Simulation summary

DFT (PBEsol) run on FeSrOTe in Cmcm finished: mean density of states in a window of roughly ±0.2 eV centred on EF = 0.639 states/eV per atom, near-EF spin polarization = -56.92 %, largest on-site spin moment = 2.418 μB
DFT (PBEsol) run on cubic perovskite CrCaO3, at 2.5 GPa finished: mean density of states in a window of roughly ±0.2 eV centred on EF = 0.720 states/eV per atom, largest on-site spin moment = 1.458 μB [expt.: CrCaO3 (orthorhombic GdFeO3-type perovskite, Pnma) at ambient pressure: ordered moment = 1.38 μB (powder, for Cr, 1.8 K, zero-field muon spin rotation)]
DFT (PBEsol) run on TaMoS3Se in P3m1 finished: mean density of states in a window of roughly ±0.2 eV centred on EF = 0.405 states/eV per atom
PBE+D3(BJ) run on MoVS2Te2 in P3m1 finished: mean density of states in a window of roughly ±0.2 eV centred on EF = 0.291 states/eV per atom, near-EF spin polarization = -55.85 %, largest on-site spin moment = 0.593 μB
DFT (PBE) run on Sb in P6/mmm finished: mean density of states in a window of roughly ±0.2 eV centred on EF = 0.549 states/eV per atom, mean Fermi speed = 15.29 10⁵ m/s
SCAN run on epsilon-titanium monoxide (remark: doubtful) finished: mean density of states in a window of roughly ±0.2 eV centred on EF = 0.106 states/eV per atom
optB88-vdW run on PtZnSn2 in P-3m1 finished: mean density of states in a window of roughly ±0.2 eV centred on EF = 0.416 states/eV per atom, mean Fermi speed = 8.341 10⁵ m/s
vdW-DF-cx run on Ag6AuPd in P4/mmm, biaxially strained by -2.4% in the (001) plane, cell otherwise fixed finished: mean density of states in a window of roughly ±0.2 eV centred on EF = 0.208 states/eV per atom
DFT (PBE) run on AlAgOSe in R3m finished: mean density of states in a window of roughly ±0.2 eV centred on EF = 0.287 states/eV per atom, mean Fermi speed = 8.496 10⁵ m/s
r2SCAN meta-GGA run on strontium iron niobate (Sr2FeNbO6) in P4/mmm finished: mean density of states in a window of roughly ±0.2 eV centred on EF = 0.141 states/eV per atom, near-EF spin polarization = -50.48 %, largest on-site spin moment = 4.005 μB
DFT (PBE) run on CaF2-type nickel disilicide, +3.6% shear, axes [001] and [110] finished: mean density of states in a window of roughly ±0.2 eV centred on EF = 0.307 states/eV per atom, mean Fermi speed = 6.518 10⁵ m/s, strain energy Es = 3.535 meV/atom, shear stress σs = 2.489 GPa
r2SCAN+D3(BJ) run on Al5Ag3 in P4/mmm finished: mean density of states in a window of roughly ±0.2 eV centred on EF = 0.326 states/eV per atom